DFT results

HSE06@PBE gives the (110) GeCSi4 surface in P-1, no. 2 (slab thickness = 13.8 Å) (remark: doubtful: the step to a band edge, which was taken from another method's bands, may not hold here) a calculated lowest direct bandgap of 0.466 eV.
HSE06@PBE gives a sheet of Nb2SeS3Br4 in Cm (3 layers) a calculated lowest direct bandgap of 2.120 eV.
r2SCAN+D3(BJ) predicts that the (10-10) Zn3Si2GeN6 surface in P31m, no. 157 (slab thickness = 4.7 Å) has a calculated lowest direct bandgap of 1.266 eV.
DFT-PBE predicts that the (11-20) surface of hexagonal-diamond Ge in P63/mmc (10.0 Å film, hydrogen-capped) has a calculated lowest direct bandgap of 1.056 eV.
DFT-PBEsol predicts that MgZn2S3 in Cc, no. 9 has a calculated lowest direct bandgap of 2.791 eV.
DFT-HSE06 predicts that the (100) ordered Hf0.5Ti0.5O2 surface in Pmma, no. 51 (slab thickness = 3.9 Å) has a calculated lowest direct bandgap of 4.665 eV.
PBE0@PBE predicts that the (001) facet of yttrium niobate (YNbO4) in P2/c, no. 13 (slab thickness = 7.9 Å) has a calculated lowest direct bandgap of 6.439 eV. Measurements on bulk YNbO4 (monoclinic fergusonite, C2/c) find a band gap of 4.56 eV (powder, 300 K, diffuse reflectance).
HSEsol predicts that the (100) ordered Mg0.2Zn0.8O surface in C2/m, no. 12 (slab thickness = 13.0 Å) has a calculated lowest direct bandgap of 1.126 eV. As measured, Mg0.2Zn0.8O (alloy, Fm-3m) has a smallest direct gap of 4.73 eV (film, abstract says band gap).
DFT-r2SCAN gives Sr2ZrTiO6 in I4/m a calculated lowest direct bandgap of 3.135 eV.
DFT (LDA) predicts that α-platinum(IV) oxide in P-3m1, no. 164 has a calculated lowest direct bandgap of 2.023 eV.
DFT-r2SCAN gives the (110) zircon-type lutetium orthophosphate surface in I41/amd, no. 141 (slab thickness = 9.6 Å) a calculated lowest direct bandgap of 5.321 eV. Experiment gives bulk LuPO4 (I41/amd) a band gap of 8.27 eV (approximate value).
PBE+D3 gives Cu2O in Pn-3m a calculated lowest direct bandgap of 0.492 eV. In the lab, Cu2O (Pn-3m) shows a band gap of 2.1 eV (cuprite).
DFT-r2SCAN predicts that the (11-20) CaCuP surface in P63/mmc, no. 194 (slab thickness = 8.0 Å) has a calculated lowest direct bandgap of 1.006 eV.
AM05 predicts that the (100) rutile-type silicon dioxide surface (slab thickness = 18.9 Å) has a calculated lowest direct bandgap of 4.463 eV. In experiments on bulk SiO2 (P42/mnm), the optical gap is 8.75 eV (single crystal, 290 K, optical absorption threshold).
HSEsol predicts that the (110) CdSiBi2 surface in I-42d, no. 122 (slab thickness = 4.6 Å) has a calculated lowest direct bandgap of 0.821 eV.
HSE06@PBE predicts that the (11-20) InAlO3 surface in R3m, no. 160 (slab thickness = 9.7 Å) has a calculated lowest direct bandgap of 3.019 eV.
DFT-PBEsol gives the (11-20) Ca2NI surface in R-3m, no. 166 (slab thickness = 5.6 Å) a calculated lowest direct bandgap of 0.736 eV.
DFT-PBEsol predicts that the (010) AgAlSSe surface in Cc, no. 9 (slab thickness = 12.2 Å) has a calculated lowest direct bandgap of 1.799 eV.
HSE06@PBE predicts that a 2D form of WMoS2Te2 in Cm, no. 8 (number of layers: 3) has a calculated lowest direct bandgap of 1.581 eV.
DFT-r2SCAN gives a (11-20)-oriented slab of magnesium selenide (MgSe) (ca. 8 Å thick) a calculated lowest direct bandgap of 3.542 eV.
HSE06@PBE predicts that the (11-20) facet of cesium monoxide (Cs2O) in R-3m, no. 166 (slab thickness = 8.5 Å) has a calculated lowest direct bandgap of 1.920 eV. Experimentally, bulk Cs2O (R-3m) has a smallest direct gap of 2.2 eV (powder, 4.2 K, optical absorption).
HSE06@PBE gives a 2D form of gallium(II) sulfide (GaS) in P63mc, no. 186 (number of layers: 2) a calculated lowest direct bandgap of 3.176 eV. When bulk GaS (hexagonal layered, P63/mmc) is measured, the smallest direct gap is 3.1 eV.
PBE0@PBE gives sodium bismuth fluoride (NaBiF4) in R-3m, no. 166 a calculated lowest direct bandgap of 6.735 eV.
HSE06@PBE gives the (010) ordered Sn0.5Ge0.5O2 surface in Cmmm, no. 65 (slab thickness = 10.0 Å) a calculated lowest direct bandgap of 2.270 eV.
HSE03 predicts that the (110) ordered Mg0.5Zn0.5O surface in P4/mmm, no. 123 (slab thickness = 4.2 Å) has a calculated lowest direct bandgap of 3.898 eV. As measured, Mg0.5Zn0.5O (alloy, P63mc) has a band gap of 4.5 eV (film).
DFT-PBE predicts that the (110) beta-platinum diiodide surface (slab thickness = 10.3 Å) has a calculated lowest direct bandgap of 0.598 eV.
DFT-HSE06 predicts that the (110) gamma-cuprous bromide surface in F-43m, no. 216 (slab thickness = 8.1 Å) has a calculated lowest direct bandgap of 2.892 eV. In the lab, bulk CuBr (zincblende, F-43m) shows a band gap of 3.0 eV (direct, approximate).
HSE06@PBE gives the (100) K2NiF4-type Ba2ZrS4 surface (slab thickness = 7.4 Å) a calculated lowest direct bandgap of 2.171 eV.
DFT-PBE gives a (010) film of InI (about 12 Å thick, with Tl for the outermost In) a calculated lowest direct bandgap of 1.630 eV.
PBE0@PBE predicts that the (010) Ge5SSeTe3 surface in Cm, no. 8 (slab thickness = 8.2 Å) has a calculated lowest direct bandgap of 1.987 eV.
HSE06@PBE gives the (100) surface of Ga2PAs in Pmn21 (5.9 Å film) a calculated lowest direct bandgap of 0.857 eV. Experimentally, GaP0.5As0.5 (alloy, F-43m) has a smallest direct gap of 2.04 eV (polycrystal, 1e+17 carriers per cm³, 300 K, electroreflectance).
PBE0@PBE predicts that ZrSiC2 in P3m1, no. 156 has a calculated lowest direct bandgap of 2.003 eV.